Simulation summary

cubic germanium telluride
functional: DFT-LDA
cell volume per atom: 25.1 Å³/atom
experimental value: volume = 26.81 Å³/atom (diffraction)

HfGeZr₂O₈ [P1, No. 1], -1.5% strain applied along the [100] axis
functional: DFT (PBE)
cell volume per atom: 11.5 Å³/atom

CuZn4O5 [I-4m2]
functional: SevenNet-0 (machine-learned potential)
cell volume per atom: 12.3 Å³/atom

In₅P₂As₃ [R3m, No. 160]
functional: GFN1-xTB (tight binding)
cell volume per atom: 27.4 Å³/atom